First-principles data

Formula & Symmetry & System & experiment & Method & Remark & Result \\
\hline
magnetite (Fe3O4) & Fd-3m & - & formation enthalpy -1117 kJ/mol, or -1.654 eV/atom (cubic, 293 K) & BLYP & - & E$_{form}$ -1.39 eV per atom \\
Tl$_2$TeI$_6$ & P2$_1$/c & structure relaxed with r2SCAN+rVV10 & optical gap 1.47 eV (optical) & DD-r2SCANH with spin-orbit coupling & - & calculated minimum direct energy gap 2.18 eV \\
α-bismuth(III) oxide & - & at the r²SCAN equilibrium geometry & band gap 2.8 eV (approximate) & HISS & - & calculated energy gap 3.84 eV \\
ulexite (NaCaB$_5$O$_6$(OH)$_6$·5H$_2$O) & - & - & volume 8.61 Å³/atom (diffraction) & r2SCAN+D4 & - & volume 8.2 Å3/atom \\
perovskite YTiO$_3$ & - & - & a = 5.679 Å (293 K, diffraction, on the paper's own axes) & PBE & - & unit-cell parameter a 5.703 angstrom; cell parameter along the b axis 7.681 angstrom; cell length c 5.331 angstrom \\
monoclinic zinc tungstate & - & at the r²SCAN equilibrium geometry & refractive index 2.2 & r2SCAN with independent particles and HSE06's gap, at 589 nm & - & optical index n 2.29; optical birefringence 0.153 \\
GdAg$_2$ & I4/mmm & - & a = 3.743, c = 9.352 Å (diffraction) & vdW-DF-cx & - & unit-cell parameter a 3.706 angstrom; cell length c 9.250 angstrom \\
B2 nickel monoaluminide & Pm$\bar{3}$m & - & a = 2.88 Å (B2, kappa-iii precipitate in cast nickel-aluminium bronze) & PBEsol & - & unit-cell parameter a 2.862 angstrom \\
KY(TeO$_3$)$_2$ & Pnma & at the r²SCAN equilibrium geometry & - & an optimally tuned hybrid with spin-orbit coupling & - & calculated energy gap 5.23 eV \\
TbFeO3 & Pnma & - & formation enthalpy -1384 kJ/mol (compiled experimental thermochemistry) & RPBE & - & E$_{form}$ -2.26 eV per atom \\
γ-cesium lead triiodide & - & - & a = 10.455, b = 4.801, c = 17.773 Å (powder X-ray diffraction, on the paper's own axes) & SCAN & - & unit-cell parameter a 9.047 angstrom; cell parameter along the b axis 12.532 angstrom; cell length c 8.498 angstrom \\
half-Heusler ErPdBi & - & - & - & r2SCAN+D3 & - & bulk modulus B$_0$ 95 GPa \\
fluorite-type strontium chloride & Fm$\bar{3}$m & - & a = 6.98 Å (C1 (fluorite or antifluorite type)) & revTPSS & - & unit-cell parameter a 7.006 angstrom \\
Sc5Ge3 & P63/mcm & - & - & MS2 & - & E$_{form}$ -0.88 eV per atom \\
ilmenite cobalt(II) titanate & - & - & band gap 2.28 eV & HSEsol & - & calculated energy gap 3.53 eV \\
spinel tin nitride & - & - & bulk modulus 158 GPa (powder, high-pressure X-ray diffraction in argon) & PBE+D3 & - & bulk modulus B$_0$ 170 GPa \\
uranium trisilicide (USi$_3$) & Pm$\bar{3}$m & - & volume 16.44 Å³/atom (diffraction) & optB86b-vdW & - & volume 16.3 Å3/atom \\
Bi$_4$O$_3$(BO$_3$)$_2$ & P2$_1$/c & - & - & PBE+D3 & of the electrons alone, at long wavelengths & optical index n 2.35; optical birefringence 0.0451 \\
cubic RbBH4 & F-43m & - & RbBH4 (Fm-3m): formation enthalpy -246 kJ/mol (298 K) & MS2 & - & E$_{form}$ -0.48 eV per atom \\
chalcopyrite zinc silicon arsenide & - & - & smallest direct gap 2.13 eV (chalcopyrite, 300 K, A transition, pseudodirect material) & revPBE+D3 & - & calculated minimum direct energy gap 1.13 eV \\
KSi$_2$P$_3$ & C2/c & at the r²SCAN equilibrium geometry & - & G₀W₀@r2SCAN & - & calculated minimum direct energy gap 2.08 eV \\
scheelite-type PWO & - & at the r²SCAN equilibrium geometry & optical gap 4.3 eV (exciton peak from polarized reflectivity) & PBEsol-1/2 & - & calculated minimum direct energy gap 4.86 eV \\
α′-gallium(III) sulfide & Cc & - & formation enthalpy -516 kJ/mol (298 K, thermochemical tables) & r2SCANh & - & E$_{form}$ -0.84 eV per atom \\
covellite copper monosulfide & P6$_3$/mmc & - & - & r2SCAN & - & calculated energy gap 0.00 eV \\